Compound & Symmetry & System & Theory & Remark & Result & measured \\
\hline
Ta6ZrC7 & No. 166 & -0.75% biaxial strain in the (0001) plane & PET-OMat-S (machine-learned potential) & - & strain energy Es 2.162 meV atom⁻¹; mean biaxial stress (tension positive) -4.077 GPa & - \\
Li2CdSnS4 & I-42m & - & PBEsol+D3 & - & volume 21.7 Å^3/atom & Li2CdSnS4 (Pmn21): volume 22.48 Å³/atom (296 K, diffraction) \\
ZrS2 & P21/c & -0.8% biaxial strain in the (010) plane & DFT-PBEsol & - & longest S–X distance (X = first-shell neighbor) 2.647 Å; (010) out-of-plane strain 0.621 % & - \\
ordered Mg0.5Zn0.5O & No. 160 & - & MACE-MPA-0+D3(BJ) (machine-learned potential) & - & volume 12.0 Å^3/atom & - \\
AgMoO3 & Pm-3m & on the lattice of AgNbO3 & DFT-PBE & - & maximum site-projected spin moment 0.230 μ_B & - \\
SnTiS4 & No. 164 & - & rev-vdW-DF2 & - & CBM effective mass 0.68 mₑ & - \\
anti-CdI2-type Ag2O & - & - & DFT-PBE & - & volume 14.7 Å^3/atom & Ag2O (Pn-3m): volume 17.98 Å³/atom (diffraction) \\
epsilon-Fe2N-type W2C & - & - & DFT-r2SCAN & doubtful: it includes the strain energy of another functional's geometry & ΔHf 0.00 eV per atom & W2C (P-3m1): formation enthalpy -26.4 kJ/mol, or -0.0912 eV/atom (298 K) \\
NbTi2N3 & No. 164 & -0.75% uniaxial strain along [0001] & DFT-PBE & - & ⟨ε⊥⟩ 0.238 % & - \\
Pt3SSe5 & No. 156 & +3% biaxial strain in the (0001) plane & DFT (LDA) & - & volume 19.2 Å^3/atom & - \\
ordered Ga0.5Al0.5N & No. 6 & -0.75% biaxial strain in the (100) plane & DFT-PBEsol & - & volume 8.8 Å^3/atom & - \\
ordered Sn0.125Si0.875 & No. 215 & - & MACE-MPA-0 (machine-learned potential) & - & volume 22.2 Å^3/atom & - \\
ordered ZnSe0.5Te0.5 & No. 156 & +2% biaxial strain in the (0001) plane & DFT-PBEsol & without LO-TO splitting & ω_max(Γ) 210 cm-1 & - \\
ordered KTa0.5Nb0.5O3 & No. 123 & +2% biaxial strain in the (001) plane & HSE06@PBE & - & calculated energy gap 3.38 eV & unstrained KTa0.5Nb0.5O3 (alloy): band gap 3.6 eV \\
Mo4SSeTe6 & - & sheet & DFT-r2SCAN & - & calculated energy gap 0.00 eV & - \\
PdNiAs & No. 189 & - & DFT-PBE & - & volume 14.3 Å^3/atom & - \\
KTaS3 & R3m & at 6 GPa & AM05 & doubtful: the gap is so narrow that the bands may be crossed or inverted & calculated energy gap 0.12 eV & - \\
GeTi3O8 & No. 21 & on the lattice of HfTi3O8 & DFT-PBEsol & without LO-TO splitting & ω_max(Γ) 732 cm-1 & - \\
In2YAlN4 & Pm & - & PET-OMat-S (machine-learned potential) & - & lowest ω_opt(Γ) (< 0 if imaginary) 88.89 cm-1 & - \\
TiWO5 & Pmn21 & +1.6% biaxial strain in the (001) plane & DFT-PBE & - & volume 13.8 Å^3/atom & - \\
Ir6NbGe6 & No. 191 & - & MACE-MPA-0 (machine-learned potential) & - & lowest ω_opt(Γ) (< 0 if imaginary) -92.83 cm-1 & - \\
Li8Se3O & Pm-3m & - & DFT-PBE & doubtful & hole effective mass (harmonic mean over directions) 0.890 mₑ & - \\
gamma-Si3N4 & Fd-3m & - & PET-MAD-S 1.6+D3(BJ) (machine-learned potential) & - & calculated Vickers hardness (empirical relation) 39.65 GPa; vL (polycrystal) 12.59 km/s; polycrystalline transverse sound velocity 8.021 km/s; elastic-constant Debye temperature TD 1304 K & hardness 35.3 GPa (cubic spinel (c-Si3N4, γ)), longitudinal speed of sound 12.55 km/s (cubic spinel (gamma), ceramic, Brillouin scattering), transverse speed of sound 7.84 km/s (cubic spinel (gamma), ceramic, Brillouin scattering); Si3N4 (phase not stated): Debye temperature 1150 K \\
Hf2TiSi6 & No. 21 & - & DFT-r2SCAN & - & density of states within about 0.2 eV of the Fermi energy 0.347 states/eV per atom & - \\